Simulation summary

When MgCa$_2$S$_3$ in Immm, no. 71 is calculated with r2SCAN+D3(BJ), the volume per atom is 20.9 Å^3/atom.
We ran r²SCAN on the neutral Cu vacancy (V$_{Cu}$) in BiZnCu in F$\bar{4}$3m, no. 216 (supercell size: 24 atoms, reference: pure elements) (remark: doubtful) and found that its formation enthalpy is -0.18 eV.
We ran SCAN+rVV10 on MgCaBa$_3$(010) in Cmcm, no. 63 (film 12.1 angstroms in thickness) and found that its work function is 2.46 eV.
We ran r²SCAN on a neutral Mg-on-Sc antisite (Mg$_{Sc}$) (site 1 of 2) in MoSc$_2$MgO$_6$ in R3, no. 146 (supercell of 40 atoms) and found that its average outward relaxation of the first-neighbor shell around the defect is 0.007 Å and its largest displacement of a host atom is 0.059 Å.
We ran r²SCAN on beta-niobium hemicarbide(10$\bar{1}$0) in P$\bar{3}$1m, no. 162 (film 20.2 angstroms in thickness) and found that its surface energy per unit area is 3.09 J m-2.
When NiCoMo$_2$Si$_2$(11$\bar{2}$0) in R3m, no. 160 (film 3.9 angstroms in thickness) is calculated with GGA-PBEsol, the average DOS within approximately ±0.2 eV of the Fermi level is 0.884 states/eV per atom.
We ran r²SCAN on PtGe$_2$ (platinum digermanide) in Pnnm, no. 58 and found that its a-axis lattice constant is 5.763 Å, its unit-cell parameter b is 6.218 Å, its lattice constant c is 2.970 Å, its mass per unit volume is 10.62 g/cm³, its mean nearest-neighbor separation is 2.506 Å and its minimum atomic pair distance r$_{min}$ is 2.500 Å. Measurements on it find a = 5.779, b = 6.197, c = 2.914 Å (diffraction, on the paper's own axes).
When Be2CdZn2Se5 in R3m is calculated with PBEsol+D3(BJ), the theoretical largest energy gap near the Fermi level is 1.287 eV and the theoretical energy separation between the highest filled and lowest empty states is 1.287 eV.
We ran PBEsol+D3(BJ) on zincblende magnesium monosulfide and found that its shear modulus (VRH average) is 16.12 GPa, its modulus of elasticity (Hill average) is 44.35 GPa, its C$_{11}$ is 70.78 GPa, its C$_{12}$ is 54.09 GPa, its C$_{44}$ is 24.98 GPa and its Voigt-Reuss-Hill Poisson ratio ν$_{VRH}$ is 0.376.
We ran N12 on Bi3SbSe6 in P21/m and found that its theoretical bandgap energy is 0.69 eV.
When As substituting for P in AgZrPO5 in C2/c (1 in 4) is calculated with HSE (remark: doubtful), the substitutional energy is 3.92 eV.
When a Si substitutional on Ga (Si$_{Ga}$) (site 3 of 7) in Ga$_7$P$_2$As$_4$Sb in R3m, no. 160 (1/21 substitution) is calculated with mBEEF (remark: doubtful: it includes the strain energy of another functional's geometry), the substitutional energy is 1.31 eV.
When Pb substituting for Sn (site 2 of 3) in Ca2RhIr3Sn4 in C222 (1 in 12) is calculated with r²SCAN, the a-axis lattice constant is 6.282 Å, the unit-cell parameter b is 6.293 Å, the lattice constant c is 10.92 Å, the average distance from the impurity site to the 4 nearest atoms is 2.719 Å and the atomic volume change ΔΩ/Ω$_0$ is 0.665 %.
We ran HISS on RhMgSb(110) in F$\bar{4}$3m, no. 216 (film 13.1 angstroms in thickness) and found that its theoretical bandgap energy is 0.00 eV.
When the neutral Cd vacancy (V$_{Cd}$) (site 1 of 4) in Zn$_3$Cd$_4$SeTe$_6$ in R3m, no. 160 (supercell of 42 atoms) is calculated with HSE (remark: doubtful: the run may have ended in a false, metastable or unconverged electronic or spin state), the theoretical largest energy gap near the Fermi level is 0.871 eV and the theoretical energy separation between the highest filled and lowest empty states is 0.000 eV.
When TaMo5 in P-3m1 is calculated with HSE, the theoretical bandgap energy is 0.00 eV.